First-principles data

With DFT-r2SCAN, we obtain for ordered W0.75Mo0.25O3 (No. 38) (uniaxial strain ∥ [010]: -2.4%) a calculated electronic band gap of 0.66 eV.
Calculations on AuPb4 (No. 68) (sheared by +1.8% between the [100] and [001] axes) with DFT-PBE yield a calculated electronic band gap of 0.00 eV.
Calculations on CuPt-type In0.5Al0.5P with HSE06@PBE yield a calculated electronic band gap of 2.09 eV. In experiments on In0.5Al0.5P (alloy, F-43m), the smallest direct gap is 2.69 eV (film, 5 K).
Calculations on Pt2Al3 (No. 164) (at 8 GPa) with DFT-PBE yield a calculated electronic band gap of 0.00 eV.
With DFT-PBEsol, we obtain for cadmium tin phosphide (CdSnP2) (No. 160) (uniaxial strain ∥ [1-100]: -1.6%) a calculated electronic band gap of 0.00 eV. As measured, unstrained CdSnP2 (chalcopyrite, I-42d) has a band gap of 1.17 eV.
With optB88-vdW, we obtain for MoPt2Ni3Si6 (No. 99) a calculated electronic band gap of 0.00 eV.
Calculations on h-boron nitride with rev-vdW-DF2 yield a calculated electronic band gap of 3.50 eV. Measurements on BN (P63/mmc) find a band gap of 6.4 eV (hexagonal, approximate).
Calculations on GeHfO3 (No. 38) with DFT-PBEsol yield a calculated electronic band gap of 2.42 eV.